Computed values

crystal & space group & system & theory & atomic volume [Å³ per atom] & expt. \\
\hline
BaBiSnF7 & P212121 & - & DFT (r2SCAN) & 17 & - \\
monoclinic ZnSbCl$_7$ & C2 & - & r2SCAN+rVV10 & 26 & - \\
monoclinic Ce$_3$EuErN$_5$ & C2/m & - & DFT (r2SCAN) & 16 & - \\
orthorhombic Ge$_3$WN$_4$ & Pmc2$_1$ & - & DFT (r2SCAN) & 13 & - \\
hexagonal KNaTiF$_6$ & P6$_3$/mmc & - & DFT (r2SCAN) & 15 & - \\
Sc2InN3 & P4/nmm & no spin & DFT (r2SCAN) & 16 & - \\
monoclinic MgTaO & C2/m & - & DFT (r2SCAN) & 12 & - \\
Ti6Sn5 & P63/mmc & - & DFT (r2SCAN) & 19 & volume = 19.04 Å³/atom (diffraction) \\